Computed values

Crystal	Symmetry	Case	expt.	Method	Remark	Result
spinel Y2CdS4	Fd-3m	-	density 3.94 g/cm³ (spinel, X-ray density)	r²SCAN+D4	-	density 3.94 g/cm³; energy above the lowest-energy combination of other phases -2 meV per atom
CdI2-type VBr₂	-	-	-	r²SCAN+U	-	maximum on-site magnetic moment 2.59 μ_B; Js 0.00 T; lowest energy among non-FM spin configurations, referenced to FM -13 meV per magnetic atom
NaCuMnTe2	R3m	-	-	r2SCAN	-	net magnetic moment μ 0.00 μ_B/atom
Mg₂NbNi₃As₃	P3m1	-	-	r2SCAN	-	computed band gap Eg 0.00 eV
K₂MgFeH₆	Fm3̄m	-	-	r2SCAN	-	ΔEf -0.15 eV atom⁻¹
La₂Ni₂In	P4/mbm	-	-	r2SCAN	-	ΔEf -0.44 eV atom⁻¹
Rb2CoPdF6	Fm-3m	transition: Curie	-	r²SCAN+U fit to orders, Monte Carlo	-	Curie point from a fit to magnetic orderings 358 K
Ag₂SnTe₂	P6₃/mmc	-	-	r²SCAN+rVV10	-	atomic volume 27.4 Å³ per atom
LiSnN	P63mc	-	-	optB86b-vdW	-	atomic volume 15.5 Å³ per atom
VF₂	P3̄m1	-	-	r²SCAN+rVV10	-	energy difference ΔE = E(AFM) − E(FM) with both states in the same structure -21.5 meV per magnetic atom; Δ(E_AFM − EFM) per +1% volumetric strain 0.91 meV per magnetic atom; excess volume ΔV/V of the FM configuration over the antiparallel configuration 1.01 %; moment magnitude with parallel spin alignment relative to that with antiparallel alignment 1.01; absolute change in the FM–AFM energy difference for a 1% volume increase 0.91 meV per magnetic atom; abs(ΔV/V) required for degeneracy of the parallel and antiparallel spin configurations 17.8 %
La2O2Se	P-3m1	-	-	r²SCAN+rVV10	-	density 6.27 g/cm³; energy above the lowest-energy combination of other phases -113 meV per atom; E_coh 6.79 eV atom⁻¹
MnAl2O4 spinel	Fd-3m	-	shear modulus 88.7 GPa (single crystal, Brillouin scattering)	r²SCAN+U	-	rigidity modulus 84 GPa; elastic modulus (E) 221 GPa
LiMoF₆	Fm3̄m	-	-	r2SCAN	-	atomic volume 14.7 Å³ per atom
Cu3Fe5O12	Im-3	-	-	r²SCAN+U	the magnetic order is undecided	maximum on-site magnetic moment 3.85 μ_B; Js 0.26 T; magnitude of the spin polarization at the Fermi level 14 %; lowest energy among non-FM spin configurations, referenced to FM -31 meV per magnetic atom
Be₃MnTe₄	I4̄2m	-	-	r²SCAN+rVV10	-	atomic volume 24.5 Å³ per atom
SrMn₂Sb₂	I4/mmm	-	-	r²SCAN+rVV10	-	net magnetic moment μ 0.00 μ_B/atom
MnNiGe	P4/nmm	transition: Curie	-	PBE linear response, mean field	-	mean-field Curie temperature from linear-response theory 956 K
La₃MgN	Pm3̄m	-	-	r2SCAN	-	rigidity modulus 35 GPa; elastic modulus (E) 88 GPa
kappa-Hf₉Mo₄B	-	-	volume 19.27 Å³/atom (diffraction)	r2SCAN	-	atomic volume 19.1 Å³ per atom
Lu₂Mo₃O₁₂	P4̄	-	-	r²SCAN+D4	-	atomic volume 12.8 Å³ per atom
MgPdAu	Pnma	-	-	r2SCAN	-	density 11.18 g/cm³; E_coh 3.65 eV atom⁻¹; density of states at the Fermi level 0.31 per eV per atom
SrNbO₂N	I2₁2₁2₁	-	-	r²SCANh	-	atomic volume 13.0 Å³ per atom
AgTcF₇	P1̄	-	-	r²SCAN+rVV10	-	net magnetic moment μ 0.33 μ_B/atom
NaSrSb	Pnma	-	-	PBE	-	net magnetic moment μ 0.00 μ_B/atom
La5Re3N11	P4/mmm	-	-	r2SCAN	-	net magnetic moment μ 0.00 μ_B/atom
zinc-blende CuCl	F-43m	-	band gap 3.4 eV (4 K)	HSE06	-	computed band gap Eg 2.41 eV
PCl3	P-1	-	-	r²SCAN+D4	-	computed min. direct gap 3.99 eV
LuCoB2	Pnma	-	-	PBE	-	computed band gap Eg 0.00 eV
Ca3ZnN4	P4/mmm	-	-	r2SCAN	-	atomic volume 15.3 Å³ per atom
CaMgCu₂As₂	P3̄m1	-	-	r2SCAN	-	density 5.22 g/cm³; energy above the lowest-energy combination of other phases 44 meV per atom; E_coh 3.56 eV atom⁻¹
VSO₄	Cmcm	-	-	r²SCAN+U	-	density 3.51 g/cm³
Cr(BF₄)F	P2/c	-	-	r²SCAN+rVV10	-	computed min. direct gap 1.67 eV